Compound	Space group	Case	experiment	Method	Remark	Result
SnBiSbSe$_{4}$	-	free-standing 2D crystal	-	HSE06@PBE	-	calculated smallest direct gap 1.118 eV
orthorhombic magnesium silicon arsenide	Pna2$_{1}$	-	-	LDA	-	direction-averaged hole mass m$_{h}$ (harmonic mean) 0.279 m_0
tetragonal BaCaHf$_{2}$O$_{6}$	P4mm	P4mm ordering, 67% unlike pairs	-	LDA	-	V/N 13.7 Å³ per atom
Zn4SSeTe2	Pm	-	-	PBE	-	calculated smallest direct gap 0.365 eV
tetragonal Ru$_{5}$Cu$_{2}$Al$_{7}$	P4/mmm	-	-	PET-OMat-S (machine-learned potential)	-	incompressibility 167 GPa
tetragonal ordered Ga$_{0.5}$Al$_{0.5}$N	P4/mmm	-	-	HSEsol	-	calculated smallest direct gap 3.571 eV
RuCo	R-3m	-	-	revPBE	-	mean density of states in a window of roughly ±0.4 eV centred on E$_{F}$ 1.380 states/eV per atom; largest local magnetic moment (spin contribution) 1.546 μB
2H-SnS2	P-3m1	-1.6% biaxial strain in the (0001) plane	unstrained SnS2 (2H, P-3m1): a = 3.638 Å; unstrained SnS2 (P-3m1): density 4.5 g/cm³ (288 to 298 K)	PBE+D3(BJ)	-	lattice parameter a 3.609 angstrom; c 5.877 angstrom; calculated density 4.581 g/cm3; mean distance to the closest neighbouring atom 2.566 angstrom; shortest S nearest-neighbour distance 2.566 angstrom; maximum first-shell S–neighbour separation r$_{max}$ 2.566 angstrom
cubic RuCoNi$_{2}$	F-43m	-	-	optB88-vdW	-	net magnetization 0.93 μ_B/atom
orthorhombic strontium titanium trioxide	Imma	-	SrTiO3 (Pm-3m): electron mass 1.5 mₑ (a cyclotron mass, at a low temperature, by quantum oscillations, on electron-doped single crystals)	PBEsol	-	electron effective mass 0.58 m_0
CdI2-type hafnium(IV) sulfide	-	-	highest zone-centre phonon 338 cm⁻¹ (Raman at room temperature)	PBE+D3(BJ)	without LO-TO splitting	highest phonon wavenumber at q = 0 (without LO–TO splitting) 331 cm⁻¹
orthorhombic gallium orthovanadate	Pmc2$_{1}$	-	-	PBEsol	doubtful: it includes the strain energy of another functional's geometry	formation energy from the elements -1.99 eV/atom
trigonal Cs$_{3}$BiSbCl$_{9}$	P3m1	-	-	PET-MAD-S 1.6 (machine-learned potential)	-	formation energy from the elements -1.70 eV/atom
hexagonal FeCo$_{7}$	P-6m2	(0001) in-plane biaxial strain of +0.8%	-	PBEsol	-	net magnetization 1.65 μ_B/atom
cubic WCu	Pm-3m	-	-	MACE-MPA-0 (machine-learned potential)	-	formation energy from the elements 0.56 eV/atom
orthorhombic silicon(IV) oxide	Cmcm	(100) in-plane biaxial strain of -0.5%	-	Tersoff (force field)	-	E(ε) − E(0) 0.327 meV per atom; mean in-plane stress σ$_{∥}$ (positive = tensile) -0.538 GPa
monoclinic AlIn$_{5}$PAs$_{5}$	Pm	-	-	PBEsol	-	V/N 26.7 Å³ per atom
rhombohedral In$_{5}$Sn	R32	(0001) in-plane biaxial strain of +2%	-	PBEsol	-	lattice parameter a 5.919 angstrom; c 15.59 angstrom; calculated density 7.294 g/cm3; mean distance to the closest neighbouring atom 3.258 angstrom; shortest In nearest-neighbour distance 3.257 angstrom; maximum first-shell In–neighbour separation r$_{max}$ 3.422 angstrom
Mg2CdZnO4	P3m1	+2% biaxial strain in the (11-20) plane, other dimensions held	-	PET-OMat-S (machine-learned potential)	without LO-TO splitting	highest phonon wavenumber at q = 0 (without LO–TO splitting) 576 cm⁻¹
In4Se3S	Cm	-	-	PBE+D3(BJ)	-	lattice parameter a 16.67 angstrom; unit-cell edge length b 3.999 angstrom; c 6.923 angstrom; calculated density 5.291 g/cm3; mean distance to the closest neighbouring atom 2.615 angstrom; β (conventional cell) 97.91 deg
rhombohedral ZrSiC$_{2}$	R3m	-	-	PBE	-	electron effective mass 0.50 m_0
orthorhombic CoNi$_{2}$Si$_{6}$	Immm	(001) in-plane biaxial strain of +1.5%	-	PBEsol	-	mean density of states in a window of roughly ±0.2 eV centred on E$_{F}$ 0.161 states/eV per atom; E(ε) − E(0) 5.812 meV per atom; mean in-plane stress σ$_{∥}$ (positive = tensile) 4.838 GPa
ZrMoS4	P-6m2	-	-	PBE	doubtful	mean density of states in a window of roughly ±0.2 eV centred on E$_{F}$ 0.180 states/eV per atom
GaN	-	sheet	-	PBE	-	direction-averaged hole mass m$_{h}$ (harmonic mean) 1.239 m_0
tetragonal ScTaPd$_{6}$	P4/mmm	uniaxial strain ∥ [110]: -3%	-	PBEsol	doubtful	mean density of states in a window of roughly ±0.2 eV centred on E$_{F}$ 0.225 states/eV per atom
ordered Hf$_{0.5}$Zr$_{0.5}$Se$_{3}$	-	free-standing 2D crystal, both in-plane lattice constants changed by +3%	-	PBEsol	-	calculated smallest direct gap 0.769 eV
tetragonal LiZn$_{2}$Tl	I4/mmm	-	-	SevenNet-l3i5 (machine-learned potential)	-	V/N 18.4 Å³ per atom
Zr2SSeTe2	P3m1	-	-	PBE+D3(BJ)	-	mean density of states in a window of roughly ±0.4 eV centred on E$_{F}$ 0.276 states/eV per atom
orthorhombic Hf$_{2}$TiO$_{6}$	Immm	-	-	PBEsol	doubtful	electron effective mass 2.46 m_0
tetragonal perovskite barium metatitanate	-	-	electronic permittivity 5.4, refractive index 2.4 (average)	LDA	-	relative permittivity ε$_{r}$ (electronic contribution, averaged over directions) 6.491; directionally averaged long-wavelength refractive index 2.548
orthorhombic LiGaAsCl	I2$_{1}$2$_{1}$2$_{1}$	(010) in-plane biaxial strain of -1%	-	PET-MAD-S 1.6+D3(BJ) (machine-learned potential)	without LO-TO splitting	highest phonon wavenumber at q = 0 (without LO–TO splitting) 352 cm⁻¹
tetragonal Zn$_{4}$P$_{2}$S	P4/mmm	-	-	PBEsol	-	V/N 17.1 Å³ per atom